First-principles data

Task: estimate the LDA result for rhombohedral TaV$_2$MoO$_6$ in R3.
Answer: net magnetic moment μ 0.26 μ_B/atom

Task: estimate the LDA result for In2TeP in Imma.
Answer: computed bandgap energy 0.00 eV

Task: estimate the r²SCAN result for CsRb2FeO3 in C2/m.
Answer: highest spin magnetic moment among all atomic sites 3.890 μ_B

Q: What does PET-OMAD-S (machine-learned potential) give for orthorhombic Pb$_2$ZrSnO$_6$ in Pmm2 (+0.5% biaxial strain parallel to (001))?
A: The volume is 14.1 A^3/atom.

Task: estimate the GGA-PBE result for orthorhombic AgCdVO$_4$ in Pnma.
Answer: electron effective mass 0.92 m₀

Task: estimate the PBE+D3(BJ) result for WMoS2Se2 in Cm (+3.6% shear strain between [010] and [001]).
Answer: computed direct band gap 1.399 eV
When WMoS2Se2 (alloy, P63/mmc) is measured, the optical gap is 1.74 eV (nanostructure, UV-Vis absorbance).

Q: What does PBE0 give for monoclinic TiSi$_3$O$_8$ in C2/m (using the TiGe$_3$O$_8$ cell parameters)?
A: The computed bandgap energy is 4.04 eV.

Task: estimate the HSE result for hexagonal NaLiTe$_2$ in P6$_3$/mmc (at 1.5 GPa).
Answer: computed bandgap energy 0.52 eV

Q: What does GGA-PBEsol give for Ni?
A: The elastic tensor component C$_{12}$ is 188.0 GPa, the elastic tensor component C$_{44}$ is 152.0 GPa and the highest spin magnetic moment among all atomic sites is 0.662 μ_B.
Experimentally, Ni (Fm-3m) has a C12 of 147 GPa (cubic, single crystal, 298 K), a C44 of 123.5 GPa (10 MHz pulse-echo) and an ordered moment of 0.62 μB (for Ni, neutron scattering).

Q: What does GGA-PBEsol give for FeB-type YNi (at 5 GPa)?
A: The volume is 18.3 A^3/atom.
Experiment gives YNi (Pnma) at ambient pressure a volume of 20.34 Å³/atom (diffraction).

Q: What does PET-OMAD-S (machine-learned potential) give for orthorhombic In$_3$GaSb$_2$P$_2$ in Cmm2 (at 3 GPa) (remark: without LO-TO splitting)?
A: The highest Γ-point phonon frequency is 318 1/cm.

Task: estimate the GGA-PBE result for gamma′-AlNi$_3$ in Pm$\bar{3}$m.
Answer: near-Fermi-level density of states (DOS, window half-width ≈ 0.2 eV) 0.961 states/eV per atom, spin polarization near E$_F$ -34.27 % and highest spin magnetic moment among all atomic sites 0.218 μ_B
In experiments on it, the ordered moment is 0.075 μB (cubic Cu3Au type (L1_2), for Ni, magnetisation).

Q: What does GGA-PBE give for NbMn2 in P63/mmc (spins ferromagnetic)?
A: The near-Fermi-level density of states (DOS, window half-width ≈ 0.4 eV) is 1.468 states/eV per atom, the spin polarization near E$_F$ is 0.35 % and the highest spin magnetic moment among all atomic sites is 0.488 μ_B.

Q: What does GGA-PBEsol give for ScB4As5 in R3m?
A: The volume is 15.4 A^3/atom.

Q: What does PET-OMAD-S (machine-learned potential) give for a 2D slab of GeBi$_2$Te$_4$ (uniaxial strain of -1% parallel to the shortest primitive vector)?
A: The total energy per atom referenced to zero strain is 0.402 meV atom⁻¹ and the uniaxial stress as force per unit width (positive for tension) is -0.598 N/m.

Task: estimate the HSE result for tetragonal Cd$_2$SSe in P4/nmm.
Answer: computed direct band gap 1.502 eV

Task: estimate the CHGNet 0.3.0 (machine-learned potential) result for rhombohedral Ge$_2$TeSe in R3m (-2% biaxial strain parallel to (0001)).
Answer: volume 25.3 A^3/atom

Q: What does GGA-PBEsol give for orthorhombic In$_3$AsSb$_2$ in Imm2?
A: The cell parameter a is 4.513 Å, the cell length b is 13.53 Å, the lattice parameter c is 6.361 Å, the ρ$_{calc}$ is 5.668 g/cm^3, the ⟨d$_{NN}$⟩ is 2.701 Å and the min. In–1NN distance is 2.639 Å.

Task: estimate the GGA-PBEsol result for orthorhombic Ba$_2$Si$_3$ in Imm2.
Answer: formation enthalpy -0.32 eV per atom

Task: estimate the GGA-PBEsol result for monoclinic PbRu$_3$O$_8$ in C2/m (uniaxial [001] strain of -3%).
Answer: near-Fermi-level density of states (DOS, window half-width ≈ 0.4 eV) 0.587 states/eV per atom, total energy per atom referenced to zero strain 3.053 meV atom⁻¹ and uniaxial stress σ (positive in tension) -2.709 GPa

Task: estimate the GGA-PBEsol result for tetragonal Ti$_2$Ga$_2$SnGe in P4mm (uniaxial [110] strain of -1%).
Answer: ⟨ε$_⊥$⟩ 0.162 %

Task: estimate the GGA-PBEsol result for orthorhombic Ti$_3$Pt$_3$Ge$_2$Si in C222 (remark: doubtful: it includes the strain energy of another functional's geometry).
Answer: energy difference ΔE with respect to the I$\bar{4}$m2 ordered configuration -0.713 meV atom⁻¹

Task: estimate the PET-OMat-S (machine-learned potential) result for CaBi2Pb in P4/mmm (on the lattice of LaBi2Pb).
Answer: G$_{VRH}$ 8.89 GPa, Hill Young's modulus E$_H$ 24.70 GPa, elastic tensor component C$_{11}$ 44.15 GPa, elastic tensor component C$_{12}$ 35.25 GPa, elastic tensor component C$_{13}$ 31.76 GPa and elastic tensor component C$_{33}$ 50.34 GPa

Q: What does r²SCAN give for orthorhombic Cs$_2$Mn$_2$Sb$_2$O$_7$ in Imm2?
A: The net magnetic moment μ is 0.61 μ_B/atom.

Task: estimate the r²SCAN result for hexagonal SrPtSb in P$\bar{6}$m2 (using the BaPtSb cell parameters) (remark: without LO-TO splitting).
Answer: highest Γ-point phonon frequency 170 1/cm

Q: What does GGA-PBE give for monoclinic Hf$_2$TiVN$_4$ in P2/m (-1.6% biaxial strain parallel to (001))?
A: The net magnetic moment μ is 0.00 μ_B/atom.

Q: What does HSE give for MnGeO$_3$ ilmenite (at 10 GPa)?
A: The computed direct band gap is 3.839 eV and the highest spin magnetic moment among all atomic sites is 4.541 μ_B.
Measurements on MnGeO3 (R-3) find an ordered moment of 4.6 μB (for Mn, at 4.2 K, by neutron diffraction, on a powder).

Q: What does PBE+D3+SOC give for trigonal Te in P3121 (+1% biaxial strain in the (0001) plane)?
A: The computed bandgap energy is 0.00 eV.
Measurements on unstrained Te (P3121) find a band gap of 0.33 eV (298 K).

Q: What does GGA-PBEsol give for SrNb2O6 in P4/mmm (+2.25% biaxial strain in the (001) plane, other dimensions held) (remark: doubtful)?
A: The electron effective mass is 0.40 m₀.

Task: estimate the GGA-PBEsol result for a sheet of GeAsSe (+2% biaxial strain in its plane).
Answer: ⟨d$_{NN}$⟩ 2.410 Å, thickness d from the bottommost to the topmost atom 3.374 Å, min. Se–1NN distance 2.376 Å and maximum first-shell Se–neighbour separation r$_{max}$ 2.394 Å

Task: estimate the optB88-vdW result for W in Im-3m.
Answer: elastic tensor component C$_{44}$ 141.1 GPa, Poisson's ratio (Voigt–Reuss–Hill average) 0.291, polycrystalline longitudinal elastic wave velocity v$_l$ 5.125 km/s, isotropic aggregate V$_S$ 2.783 km/s and θ$_D$ from the mean sound velocity 366.2 K
Measurements on W (Im-3m) find a C44 of 151.4 GPa (single crystal), a Poisson's ratio of 0.28 (bcc), a longitudinal speed of sound of 5.18 km/s (ultrasonic), a transverse speed of sound of 2.88 km/s and a Debye temperature of 400 K (bcc).

Q: What does r²SCAN give for orthorhombic Pb$_2$ScNbO$_6$ in Pmm2?
A: The computed direct band gap is 2.735 eV.
As measured, Pb2ScNbO6 (alloy, Pm-3m) has a band gap of 3.2 eV (optical absorption edge).